Computed values

## TaSi3C4 [P3m1], -1.5% uniaxial strain along [11-20]
PET-MAD-S 1.6 (machine-learned potential) results
volume: 11 Å³/atom

## Li2Sr2Mg2O5 [P-3m1]
PBE+D3 results
volume: 12 Å³/atom

## B2 cobalt aluminide
DFT-PBE results
volume: 12 Å³/atom

## B8N7Sb [Fmm2]
GFN1-xTB (tight binding) results
volume: 10 Å³/atom

## fluorite-type LuH2 [Fm-3m], -1% biaxial strain in the (111) plane
CHGNet 0.3.0 (machine-learned potential) results
volume: 11 Å³/atom
experimental value: unstrained LuH2 (Fm-3m): volume 10.62 Å³/atom (diffraction)

## PbCaTi2O6 [R3m], -3% biaxial strain in the (0001) plane
DFT-PBEsol results
volume: 11 Å³/atom

## GeTi2O6 [C2]
DFT-PBE results
volume: 18 Å³/atom

## Ti2CoAl3 [P4mm], at 7.5 GPa
PET-MAD-S 1.6 (machine-learned potential) results
volume: 14 Å³/atom

## chromium mononitride [P6_3/mmc]
PET-OMat-S (machine-learned potential) results
volume: 8 Å³/atom
experimental value: CrN (Fm-3m): volume 8.92 Å³/atom (diffraction)

## ordered Ti0.5Zr0.5N [P4/mmm], at 8 GPa
PET-MAD-S 1.6 (machine-learned potential) results
volume: 11 Å³/atom

## ordered Ga0.75Al0.25N [Cm]
GFN1-xTB (tight binding) results
volume: 13 Å³/atom

## Ag3Sb [Pmm2], +1% biaxial strain in the (100) plane
DFT (r2SCAN) results
volume: 20 Å³/atom
experimental value: unstrained Ag3Sb (Pmm2): volume 18.69 Å³/atom (diffraction)